{"compound": "Hg7 Se32 Sn1 Zn24", "space_group": "Cm", "method": "HSEsol", "volume [Å³/atom]": 23.9}
{"compound": "B1 Mn1 O3", "space_group": "C2/c", "method": "DFT-r2SCAN", "volume [Å³/atom]": 9.1}
{"compound": "Li2IrO3", "space_group": "P-1", "method": "DFT-r2SCAN", "volume [Å³/atom]": 8.9}
{"compound": "Cu2 Hg1 S2 Sn1 Te2", "space_group": "Fmm2", "method": "r2SCAN+rVV10", "volume [Å³/atom]": 25.2}
{"compound": "Fe1 O8 Re2", "space_group": "C2/m", "method": "r2SCANh", "volume [Å³/atom]": 16.3}
{"compound": "O9 Sr8", "space_group": "Immm", "system": "without spin polarization", "method": "DFT-r2SCAN", "volume [Å³/atom]": 17.0}
{"compound": "C1 Ca2 Ni6 Si1", "space_group": "R-3m", "method": "DFT-r2SCAN", "volume [Å³/atom]": 13.6}
{"compound": "alpha-SrCN2", "method": "r2SCAN+rVV10", "volume [Å³/atom]": 16.4, "lab value": "SrCN2 (R-3m): volume 17.12 Å³/atom (293 K, diffraction)"}
{"compound": "Cd1 Sn1 Te4 Tl2", "space_group": "I-42m", "method": "DFT-HSE06", "volume [Å³/atom]": 33.9, "lab value": "volume 32.02 Å³/atom (175 K, diffraction)"}
{"compound": "Mn2 Ti1", "space_group": "P6_3/mmc", "method": "DFT-r2SCAN", "volume [Å³/atom]": 14.2, "lab value": "volume 13.38 Å³/atom (diffraction)"}
{"compound": "Cd8 Ge7 Mn1 P16", "space_group": "I-4", "method": "r2SCANh", "volume [Å³/atom]": 22.4}
{"compound": "Ba2 S8 Zr3", "space_group": "C2/m", "method": "DFT-r2SCAN", "volume [Å³/atom]": 27.8}
{"compound": "Li3OCl", "space_group": "Pm-3m", "method": "DFT-r2SCAN", "volume [Å³/atom]": 11.4}
{"compound": "VCo2Ni", "space_group": "P4/mmm", "method": "DFT-r2SCAN", "volume [Å³/atom]": 10.9}
{"compound": "Ca1 O6 Sn1 Ti2", "space_group": "Amm2", "method": "DFT-HSE06", "volume [Å³/atom]": 12.9}
{"compound": "Ge1 N1 Ti3", "space_group": "Cmcm", "method": "r2SCAN+rVV10", "volume [Å³/atom]": 13.3}
{"compound": "Al1 Cu1 Mg2 Se4", "space_group": "I-42m", "method": "DFT-r2SCAN", "volume [Å³/atom]": 23.9}
{"compound": "Al3 Mn1 Ta2", "space_group": "P6_3/mmc", "method": "r2SCAN+rVV10", "volume [Å³/atom]": 15.1}
{"compound": "TaMnSi", "space_group": "Ima2", "system": "no spin", "method": "DFT-r2SCAN", "volume [Å³/atom]": 13.4}
{"compound": "Nb4 Ni1 Si1", "space_group": "P4/mcc", "method": "r2SCAN+rVV10", "volume [Å³/atom]": 15.8}
{"compound": "SnGe2O6", "space_group": "C2/c", "method": "DFT-r2SCAN", "volume [Å³/atom]": 13.3}
{"compound": "Ge3 Hf3 Ti2", "space_group": "P6_3/mcm", "method": "DFT-r2SCAN", "volume [Å³/atom]": 17.6}
{"compound": "PtZn15Sn16Sb16P16", "space_group": "P1", "method": "r2SCAN+rVV10", "volume [Å³/atom]": 26.3}
{"compound": "Be1 Cd1 S2", "space_group": "Pna2_1", "method": "DFT-HSE06", "volume [Å³/atom]": 19.1}